Calculated properties

According to PBEsol, Mn3Pd7 (#12) (in the ferromagnetic phase) has a magnetic moment of 1.34 μ_B/atom.
According to PBEsol, NaBiPb2O6 (C2/m) (remark: doubtful) has a direction-averaged optical dielectric constant of 7.752 and a static refractive index n(0) averaged over directions of 2.784.
At the r2SCAN level, Sr2RhNiSi2 (P-4m2) shows a calculated band gap of 0.00 eV.
According to r2SCAN, HfTiN (P4/nmm) has an atomic volume of 13.6 Å³/atom.
At the GW (G0W0@r²SCAN) level, CsRb2MnO4 (#82) shows a calculated band gap of 2.97 eV.
According to SCAN+rVV10, W4ReMo3Sn4 (#38) has a mean density of states in a window of roughly ±0.4 eV centred on E_F of 0.404 states/eV per atom.
At the rev-vdW-DF2 level, SnGeSTe (Pm) (-3% uniaxial strain along [010]) shows an atomic volume of 26.3 Å³/atom.
At the HISS level, RbCl2 (#139) (biaxial ε_∥ = +3%, (110) plane) shows a calculated direct band gap of 5.232 eV, an energy relative to the unstrained structure of 4.175 meV atom⁻¹ and an average in-plane stress (tensile positive) of 0.535 GPa.
According to r2SCAN, Li6MoO6 (#148) has a harmonic mean of the directional hole effective masses of 2.304 m0, a Hill shear modulus of 47.09 GPa, an isotropic Young's modulus in the Voigt–Reuss–Hill (VRH) scheme of 116.8 GPa, an elastic stiffness coefficient c11 of 156.2 GPa and an elastic stiffness coefficient c12 of 47.94 GPa.
According to PBEsol, Ca2Ir4ZnSi3 (#115) has a formation energy of -0.80 eV/atom.
According to mBEEF, Y4PSe2Te (#10) has a mean density of states in a window of roughly ±0.2 eV centred on E_F of 0.369 states/eV per atom.
According to r2SCAN, BaNiSe2O8 (R-3) has a highest spin moment of any atom of 1.701 Bohr magnetons and a median optical transition energy of 9.957 eV.
At the HSE06 level, Nb2MoO8 (#35) (biaxial ε_∥ = +3%, (001) plane) shows a lattice parameter along the a axis of 3.871 Å, a cell length b of 21.10 Å, a c-axis lattice parameter of 3.908 Å, a mass per unit volume of 4.264 g/cm^3, a mean nearest-neighbour distance of 1.853 Å and a minimum first-shell coordination distance d_min of O of 1.694 Å.
According to PBEsol, CoPt7Si2 (#139) has a mass per unit volume of 16.55 g/cm^3, a mean nearest-neighbour distance of 2.498 Å, a lattice parameter along the a axis of 3.911 Å, a c-axis lattice parameter of 19.42 Å and an average Co-site bond length (12 nearest neighbors) of 2.758 Å.
According to WC, ScHfGa (#129) has a mean density of states in a window of roughly ±0.2 eV centred on E_F of 0.828 states/eV per atom.
According to HSE06+D3, AsGaO3 (#99) has a calculated direct band gap of 3.345 eV and a harmonic mean of the directional hole effective masses of 0.904 m0.
According to PBEsol, FeInO4 (#109) has an atomic volume of 10.9 Å³/atom.
At the r²SCAN+D3(BJ) level, C10H12O8 (#2) (under an applied pressure of 6 GPa) shows a longest C bond length in the first coordination shell of 1.480 Å and a relative volume change of -19.09 %.
According to r2SCAN, Bi2CN2O2 (#164) (biaxial ε_∥ = +1.2%, (10-10) plane) has an atomic volume of 15.8 Å³/atom.
At the SevenNet-l3i5 (machine-learned potential) level, Ni3PdPt4Sn4 (#8) shows a formation energy of -0.31 eV/atom.
At the WC level, Rb3SbBr6 (Fm-3m) shows a formation energy of -1.58 eV/atom.
At the PBEsol level, NaAu2As (#63) shows an atomic volume of 21.2 Å³/atom.
At the PET-MAD-S 1.6 (machine-learned potential) level, Sr4SeTe3 (#65) (-2.4% uniaxial deformation along [100]) shows an energy relative to the unstrained structure of 3.377 meV atom⁻¹ and a uniaxial stress σ (positive in tension) of -1.254 GPa.
According to PET-OMat-S (machine-learned potential), Ti2CrCoPt2Al2 (#47) (+1.5% uniaxial deformation along [100]) has an atomic volume of 14.2 Å³/atom.
At the r2SCAN level, CoPt (#164) shows an atomic volume of 13.4 Å³/atom. Experimentally, CoPt (P4/mmm) has a volume of 13.34 Å³/atom (diffraction).
At the SCAN0 level, CsMg3CdP3 (#25) (keeping the CsMg3CdAs3 lattice) shows a calculated band gap of 2.86 eV.
According to PBEsol, anhydrous phase B (Mg14Si5O24) ((001) biaxial strain, ε_∥ = +2%, ε_⊥ = 0) has a lowest zone-center optical phonon frequency (negative if imaginary) of 101.0 cm⁻¹.
According to r2SCAN, Ca2Al2SiGeO8F2 (#5) has a Hill shear modulus of 73.17 GPa, an isotropic Young's modulus in the Voigt–Reuss–Hill (VRH) scheme of 185.2 GPa, a polycrystalline Poisson's ratio ν (Hill average) of 0.266, a polycrystalline longitudinal sound velocity of 7.817 km/s and a transverse elastic wave velocity in the polycrystal of 4.415 km/s.
At the PBEsol+DMFT level, MnPd4CuGa2 (#123) (under an applied pressure of 1.5 GPa) shows a maximum long-time d-shell magnetic moment in the paramagnetic phase of 3.885 Bohr magnetons and a maximum equal-time d-shell moment of 3.985 Bohr magnetons.
According to MACE-MPA-0 (machine-learned potential), Ta2OsIr2NiZn2 (#21) has an atomic volume of 14.7 Å³/atom.
At the PBEsol level, RhAl2Cu2 (#83) (biaxial ε_∥ = -0.5%, (001) plane) shows a mean density of states in a window of roughly ±0.2 eV centred on E_F of 0.409 states/eV per atom.
At the SevenNet-0 (machine-learned potential) level, Cd4OTe3 (#156) shows a formation energy of -0.47 eV/atom.